First-principles data

- beta-AlAgO₂: HSE06 calculated density 5.392 g/cm^3, average nearest-neighbor distance ⟨d_NN⟩ 1.910 Å, lattice parameter a 5.451 Å, b 6.975 Å, lattice parameter c 5.405 Å, mean distance d_avg of the 4 nearest atoms from the Ag site 2.413 Å; vs measured: a = 5.431, b = 6.98, c = 5.375 Å (diffraction, on the paper's own axes)
- GaIr₇ (Fm3̄m, #225): MS-B86bl calculated bandgap 0.00 eV
- GaP (P4₂/mnm, #136): LDA ΔE_f -0.30 eV/atom; vs measured: GaP (cubic, F-43m): formation enthalpy = -102 kJ/mol
- ordered Zr₂Sn₀.₇₅Ge₀.₂₅ (P422, #89): PBEsol volume per atom 21.5 Å³/atom
- Zn₂Pt₄Y₃Ca (C2, #5), in the CaY₃Pt₄Cd₂ lattice: r2SCAN lowest optical phonon frequency at Γ (imaginary shown as negative) 55.57 1/cm
- BiEr₂Te (R3̄m, #166): AM05+U DOS within ~0.2 eV of E_F 2.611 states/eV per atom, average electron speed at the Fermi level 0.810 10⁵ m/s, spin polarisation near the Fermi level -90.14 %, highest spin magnetic moment among all atomic sites 2.728 μ_B
- AlMnCo₂ (P4/mmm, #123): r2SCAN (remark: without LO-TO splitting) highest Γ-point phonon frequency 378 1/cm
- CsCuC2 (P42/mmc), -0.75% uniaxial strain along [110]: HSE06+BSE binding energy of the first direct exciton 0.711 eV
- ZnK₂O₂ (I4/mmm, #139): PBEsol modulus of rigidity (Hill average) 14.96 GPa, E_VRH 39.03 GPa, elastic tensor component C11 46.16 GPa, elastic tensor component C12 18.72 GPa, elastic tensor component C13 22.60 GPa
- Ga₄Ni₃CoGe₄ (I4̄2m, #121): PBEsol incompressibility 121 GPa
- Rb₄HCl₃ (Cmmm, #65), at 8 gigapascals: PBEsol (remark: without LO-TO splitting) highest Γ-point phonon frequency 738 1/cm
- Ni₂Co₂Mn (C2/m, #12): r2SCAN (remark: doubtful) incompressibility 179 GPa
- MgZr3N (Pmmm): PET-OMAD-S (machine-learned potential) lowest optical phonon frequency at Γ (imaginary shown as negative) 134.6 1/cm
- ScAuAg2 (P4mm): vdW-DF2 volume per atom 20.9 Å³/atom
- Sr₂CAs₂ClBr (Cm, #8): PBEsol calculated bandgap 1.06 eV
- RhFeBaP₂ (I4̄m2, #119), [001] axis strained by +1%, remaining dimensions unchanged: r2SCAN+rVV10 DOS within ~0.2 eV of E_F 0.371 states/eV per atom, energy difference ΔE with respect to the unstrained lattice 0.786 meV per atom, uniaxial stress (tension positive) 1.314 GPa
- TaLuO₄ (Cmc2₁, #36): PBEsol transverse elastic wave velocity in the polycrystal 2.692 km/s, Debye temperature from elastic constants 378.7 K
- PbPd₅ (C2/m, #12): HISS volume per atom 16.0 Å³/atom
- V₂NbTa₄ (Cmmm, #65): r2SCAN ΔE_f 0.01 eV/atom
- InCsBr₂ (R3̄m, #166): mBEEF ΔE_f -1.42 eV/atom
- Pd₄S (P4̄2₁c, #114), +3.6% uniaxial deformation along [100]: r2SCAN volume per atom 15.1 Å³/atom
- CuK₄CsO₂Se (P4/mmm, #123): PBEsol lowest optical phonon frequency at Γ (imaginary shown as negative) 50.75 1/cm
- TiAl3-type InPd₃, +0.75% uniaxial deformation along [110]: optB88-vdW volume per atom 16.4 Å³/atom
- AlAg₃ (Cmmm, #65), in the Zn₃Al lattice: vdW-DF-cx calculated bandgap 0.00 eV